Calculated properties

crystal  space group  system  theory  result  experiment
Ca<sub>6</sub>BiSiN<sub>2</sub>  Fm-3m  -  AM05  density of electronic states g(E) within roughly 0.2 eV on either side of the Fermi level 0.522 states/eV per atom  -
V<sub>3</sub>CrO<sub>8</sub>  C2/m  -  DFT (PBE)  distance from oxygen to the closest atom in its first coordination shell 1.888 Å; longest center-to-vertex distance in the O coordination polyhedron 1.963 Å  -
Ag<sub>5</sub>CdSn<sub>2</sub>  Pmm2  +2% uniaxial deformation along [100]  DFT (PBEsol)  density of electronic states g(E) within roughly 0.2 eV on either side of the Fermi level 0.266 states/eV per atom; energy relative to the unstrained structure 1.325 meV atom⁻¹; applied uniaxial stress (σ > 0 for tension) 0.914 GPa  -
rock salt EuS  -  +1.6% uniaxial deformation along [111]  DFT (PBE)  cell volume per atom 25.0 Å3/atom  unstrained EuS (Fm-3m): volume = 26.58 Å³/atom (diffraction)